Simulation summary

crystal; space group; system; measured; method; remark; result
PbSiGe2; Pmm2; biaxial ε_∥ = -1.5%, (001) plane; -; HSE06; -; "N(E) within ~0.2 eV of E_F 0.030 states/eV per atom; E_strain 4.125 meV/atom; half-trace of the in-plane stress tensor (compression negative) -1.718 GPa"
alpha-YC2; -; [100], [001] shear strain component = +1.8%; -; r2SCAN; -; "N(E) within ~0.2 eV of E_F 0.243 states/eV per atom; mean Fermi speed 9.615 10⁵ m/s; E_strain 0.175 meV/atom; τ_shear 0.222 GPa"
Ti5Ru3; P4/mmm; -; -; PBEsol; -; "N(E) within ~0.2 eV of E_F 0.700 states/eV per atom; G_VRH 97.10 GPa; Young's modulus E in the Hill approximation 249.2 GPa; elastic stiffness c11 376.4 GPa; elastic stiffness c12 102.0 GPa; elastic stiffness c13 115.5 GPa"
MnTe; I4/m; -; MnTe (hexagonal NiAs type, P63/mmc): ordered moment = 4.8 μB (for Mn, neutron diffraction); r2SCAN; -; "N(E) within ~0.2 eV of E_F 0.322 states/eV per atom; electron spin polarization in an energy window around E_F 80.24 %; max. atomic spin moment m_s 4.405 Bohr magnetons"
NbS2; R-3m; +2.4% biaxial strain in (0001), no Poisson relaxation; -; HSE12s; -; "N(E) within ~0.2 eV of E_F 0.598 states/eV per atom; mean Fermi speed 4.797 10⁵ m/s"
Ir3Ru2; I4/mmm; -; -; r2SCAN; -; N(E) within ~0.2 eV of E_F 0.828 states/eV per atom
Mn3Sn; P63/mmc; -; ordered moment = 3 μB (for Mn, by neutron diffraction); PBEsol; -; "N(E) within ~0.2 eV of E_F 1.047 states/eV per atom; electron spin polarization in an energy window around E_F 22.09 %; max. atomic spin moment m_s 1.652 Bohr magnetons; magnetocrystalline anisotropy energy (positive for an easy axis) -0.079 meV/atom; MCA energy density (+ easy axis, − easy plane) -0.953 MJ/m³; m_L (most magnetic element) 0.020 Bohr magnetons"
Mn3Si2; R-3m; -; -; PBEsol; -; "N(E) within ~0.2 eV of E_F 0.935 states/eV per atom; electron spin polarization in an energy window around E_F 60.94 %; max. atomic spin moment m_s 1.000 Bohr magnetons; magnetocrystalline anisotropy energy (positive for an easy axis) -0.045 meV/atom; MCA energy density (+ easy axis, − easy plane) -0.585 MJ/m³; m_L (most magnetic element) 0.011 Bohr magnetons"
full-Heusler AlCo2Mn; -; +1.6% biaxial strain in (110), no Poisson relaxation; -; PBEsol; -; "N(E) within ~0.2 eV of E_F 0.563 states/eV per atom; mean Fermi speed 1.518 10⁵ m/s; max. atomic spin moment m_s 2.656 Bohr magnetons; E_strain 8.722 meV/atom; half-trace of the in-plane stress tensor (compression negative) 7.566 GPa"
tetragonal rutile VO2; -; [110], [001] shear strain component = +1.2%; -; PBEsol; -; "N(E) within ~0.2 eV of E_F 0.504 states/eV per atom; electron spin polarization in an energy window around E_F 82.87 %; max. atomic spin moment m_s 1.015 Bohr magnetons; E_strain 0.586 meV/atom; τ_shear 1.611 GPa"
Ni2FeSb; Fm-3m; -; -; LDA; not the ground state; "N(E) within ~0.2 eV of E_F 1.233 states/eV per atom; mean Fermi speed 2.386 10⁵ m/s; electron spin polarization in an energy window around E_F -63.41 %; max. atomic spin moment m_s 2.699 Bohr magnetons"
NaUO4; R-3m; -; -; r2SCAN; -; N(E) within ~0.2 eV of E_F 0.370 states/eV per atom